Computed values

crystal, space group, case, method, remark, result, measured
BaZn2Sb2, P4/nmm, -, GGA-PBEsol, -, formation energy from the elements -0.48 eV/atom, -
tetragonal PdAu2In, "I-4m2, #119", "neutral In-site vacancy, periodic cell with 32 atoms", r²SCAN+SOC, -, "near-Fermi-level density of states (DOS, window half-width ≈ 0.4 eV) 0.328 states/eV per atom", -
Mn4GaC2As, P-6m2, "(11-20) surface, 7.3 Å film", HSE, -, net magnetization 1.43 μB per atom, -
WZ indium monophosphide, -, -, DD-PBE0, -, calculated widest DOS gap near the Fermi level E_F 1.228 eV; calculated E_gap (HOMO-LUMO) 1.228 eV, "InP (P63mc): band gap = 1.42 eV (nanostructure, 300 K, photoluminescence)"
trigonal Au5CuSn6, "P-31m, #162", "(10-10) surface, d_slab = 12.9 Å", optPBE-vdW, -, "near-Fermi-level density of states (DOS, window half-width ≈ 0.2 eV) 0.423 states/eV per atom", -
LaOH, F-43m, "(110) surface, 7.9 Å film", HSE, -, valence band maximum below the vacuum level 5.09 eV, -
rhombohedral Y4PdAg2Ga, "R-3m, #166", -, GGA-PBEsol, -, lowest zone-centre optic mode frequency (negative when imaginary) 54.13 cm-1, -
orthorhombic Mn3FeNi12, "Cmmm, #65", -, PBEsol+DMFT, -, maximum long-time d-shell magnetic moment in the paramagnetic phase 3.467 μ_B; maximum instantaneous local moment of a d shell 3.641 μ_B, -
BaMgO2, P4/nmm, -, rigid-ion Morse (force field), doubtful: the cell is unstable against strain in DFT, elastic modulus C11 119.2 GPa; elastic modulus C12 133.8 GPa; elastic modulus C13 30.07 GPa; elastic modulus C33 163.3 GPa; elastic modulus C44 25.26 GPa, -
Mg7Pd2Ag, P3m1, -, r²SCAN, -, a 4.620 Å; c lattice constant 10.92 Å; mass per unit volume 4.038 g/cm3; mean nearest-neighbour (NN) spacing 2.692 Å; closest atom–atom distance 2.561 Å, -
trigonal NaLiNb2Se4, "P-3m1, #164", "(10-10) surface, d_slab = 6.1 Å", r²SCAN, -, mean nearest-neighbour (NN) spacing 2.613 Å; slab thickness between the outermost nuclei 5.309 Å; closest atom–atom distance 2.544 Å, -
Mg3ZnS2Se2, Pm, -, HSE, -, calculated bandgap 3.43 eV, -
cubic dizirconium carbide, -, "(001) surface, d_slab = 7.0 Å", HSE, -, "near-Fermi-level density of states (DOS, window half-width ≈ 0.2 eV) 0.486 states/eV per atom", -
monoclinic Co2Ag2Cu3, "Cm, #8", -, GGA-PBEsol, -, a 8.570 Å; unit cell dimension b 2.636 Å; c lattice constant 7.890 Å, -
WCoGe, Pnma, -, HSE, -, "near-Fermi-level density of states (DOS, window half-width ≈ 0.4 eV) 0.426 states/eV per atom", -
tetragonal copper indium ditelluride (CuInTe2), "I-42d, #122", "Hg-for-Cu substitution, 1-in-10 replacement", AM05, doubtful: it includes the strain energy of another functional's geometry, substitution energy 0.36 eV, -